Computed values

LDA gives a 2D form of 1T-platinum diselenide in P-3m1 (3 layers) a workfunction of 5.0 eV.
MACE-MPA-0 (machine-learned potential) gives the cobalt nickel silicide Co3Ni2Si10 in C2/m a polycrystalline shear modulus in the Voigt-Reuss-Hill approximation of 67.24 GPa and a VRH Young's modulus of 180.3 GPa.
LDA predicts that a 2D form of Cr3AlO4Cl4 in Amm2 (2 layers) has a computed energy band gap of 0.6 eV.
vdW-DF gives the (11-20) face of gallium aluminum nitride GaAlN2 in P3m1 (7.9 Å film) a computed direct band gap of 2.271 eV.
revPBE gives β-cobalt(001) surface (8.7 Å film) a workfunction of 4.2 eV. When Co (fcc, Fm-3m) is measured, the work function is 5 eV.
PBEsol+D3(BJ) predicts that the (110) surface of Na2HF in P4/mmm (4.7 Å film) has an electron affinity χ of 0.7 eV.
RPBE gives S substituting for P (next to 2 B) in GaB2P3 in I-4m2 (1 in 15) (remark: doubtful: it includes the strain energy of another functional's geometry) an energy of substitution of 1.0 eV.
PET-OMat-S (machine-learned potential) predicts that Ti2CSi in Pmn21 has a wavenumber of the lowest-lying optical phonon at the Brillouin zone centre (negative if imaginary) of 169.6 cm-1.
HSE06@PBE gives Na4SSe(101) surface in P4/mmm (15.3 Å film) a computed direct band gap of 3.106 eV.
SevenNet-l3i5 (machine-learned potential) gives TiO2-II in Pbcn a volume of 11 Å^3/atom. In the lab, TiO2 (P42/mnm) shows a volume of 10.41 Å³/atom (diffraction).
PBE0@PBE gives K2NaCl3 in P-3m1 a computed widest gap in the density of states around E_F of 7.015 eV and a computed HOMO-LUMO energy gap ΔE_HL of 7.015 eV.
PET-OMAD-S (machine-learned potential) predicts that TeSe3 in Cmmm has a volume of 24 Å^3/atom.
PBEsol gives the (11-20) face of Al2CO (aluminum monoxycarbide) in R3m (8.1 Å film) an electron affinity χ of 4.8 eV.
PBEsol predicts that a neutral vacant sulfur site (site 1 of 3) in Zn2SSe in P3m1 (48-atom cell) has an avg. 1NN radial relaxation around the defect (+ outward, − inward) of -0.231 Å and a displacement d_max of the most displaced host atom of 0.732 Å.
r2SCAN gives alpha-terbium metal(0001) surface (5.6 Å film) a total magnetic moment per atom of 7.0 μB/atom.
SevenNet-0 (machine-learned potential) predicts that intermetallic Ag3PdZn4 in R-3m has a K_0 of 93 GPa.